4H-gallium(II) selenide by HSE06@PBE → calculated energy band gap 1.51 eV; vs experiment: GaSe (P63mc): band gap 3.5 eV (film, 1 layer, 77 K, scanning tunnelling spectroscopy)
ordered Hf0.5Ti0.5O2 in P2/c by PBE → calculated energy band gap 2.87 eV; vs experiment: Hf0.5Ti0.5O2 (orthorhombic, Pbcn): optical gap 3.42 eV (film, annealed, indirect allowed transition, XPS Hf:Ti 0.38:0.62, optical absorption)
ZrO2 in Pca21, (100) surface, 7.9 Å film by HSE06@PBE → calculated energy band gap 5.52 eV; vs experiment: ZrO2 (phase not stated): band gap 5.8 eV (gate oxide)
W (wolfram), (110)-oriented film, t ≈ 11 Å, outermost W atoms replaced with Ti by RPBE → calculated energy band gap 0.00 eV
(100)-oriented ScLa3 surface in Imm2, 3.6 Å thick film by r2SCAN → calculated energy band gap 0.00 eV
ScIn3N4 in P-43m by PBE0 → calculated energy band gap 2.66 eV
(110)-oriented TiCo surface in Pm-3m, 12.5 Å thick film by r2SCAN (remark: doubtful) → calculated energy band gap 0.00 eV; vs experiment: bulk TiCo (Pm-3m): band gap 0 eV (a metal, no gap)
(001)-oriented rock-salt magnesium selenide surface, 5.4 Å thick film by HSE06@PBE → calculated energy band gap 3.33 eV; vs experiment: bulk MgSe (zinc blende, F-43m): band gap 4.05 eV (300 K)
(010)-oriented GeSiN2O surface in Cm, 9.0 Å thick film by HSE03 → calculated energy band gap 2.82 eV
TiBrCl in P4/nmm by HSEsol → calculated energy band gap 3.19 eV
GaAlS3 in C2/m, (010) surface, 5.4 Å film by PW91 (remark: doubtful: the cells may differ in a second way, such as a distortion that only some of them made, so their differences needn't come from the stated change) → calculated energy band gap 1.86 eV
LaGe2TaO8 in I-4m2 by HSE06@PBE → calculated energy band gap 4.83 eV
zinc-blende gallium bismide by LDA → calculated energy band gap 0.00 eV
TaTe4 in P4/mcc, (110) surface, 13.8 Å film by r2SCAN → calculated energy band gap 0.00 eV; vs experiment: bulk TaTe4 (P4/mcc): band gap 0 eV (metallic, no gap)
wurtzite AlP in P63mc, (11-20) surface, 3.9 Å film by HSE06 → calculated energy band gap 3.02 eV; vs experiment: bulk AlP (phase not stated): band gap 2.45 eV (approximate)
(010)-oriented InBiS3 surface in P21/m, 5.8 Å thick film by HSE06@PBE → calculated energy band gap 1.96 eV; vs experiment: InBiS3 (Pnma): band gap 1.3 eV (film, 500 nm, optical absorption)
(11-20)-oriented ordered CdS0.5Se0.5 surface in R3m, 4.2 Å thick film by HSE06@PBE → calculated energy band gap 2.84 eV
FeO (ferrous oxide) in P42/mmc, (101) slab, 9.9 Å thick film by PBE (remark: not the ground state) → calculated energy band gap 0.00 eV
Ga3PAs2 in Imm2, (010) surface, 5.9 Å film by HSE06@PBE → calculated energy band gap 0.91 eV
TiSiC2 in P3m1, (11-20) surface, 8.1 Å film by HSE06 → calculated energy band gap 1.78 eV
V2PbBaSe6 in P-6m2 by HSE06 → calculated energy band gap 0.00 eV
TiMg2GeO6 in R3 by PBE → calculated energy band gap 3.12 eV
(10-10)-oriented Al3Ga3As2PSb3 surface in P31m, 6.3 Å thick film by HSE06@PBE → calculated energy band gap 0.94 eV
Mg2CdZnO4 in P4mm, (110) surface, 11.0 Å film by PBEsol → calculated energy band gap 1.04 eV
TiSe (titanium(II) selenide) in Pnma by RPBE → calculated energy band gap 0.00 eV
K2FCl in Pma2 by PBE+D3(BJ) → calculated energy band gap 5.14 eV
ScBC, (11-20)-oriented film, approximately 7 Å thick by HSE06 → calculated energy band gap 0.00 eV
Ta2O5 (tantalum(V) oxide) in Cmmm, (010) slab, 6.5 Å thick film by PBEsol → calculated energy band gap 1.92 eV; vs experiment: bulk Ta2O5 (phase not stated): band gap 4.0 eV (approximate)
(311)-oriented Al2Pd surface in Fm-3m, 8.9 Å thick film by r2SCAN+rVV10 → calculated energy band gap 0.00 eV
hexagonal PrH3O3 by HSE06 → calculated energy band gap 4.57 eV
chalcopyrite copper gallium selenide in I-42d by LDA → calculated energy band gap 0.17 eV; vs experiment: band gap 1.73 eV (chalcopyrite, low temperature)
Hf3S5Te in Cm by r2SCAN+rVV10 (remark: doubtful: so small a gap may close between the k-points) → calculated energy band gap 0.05 eV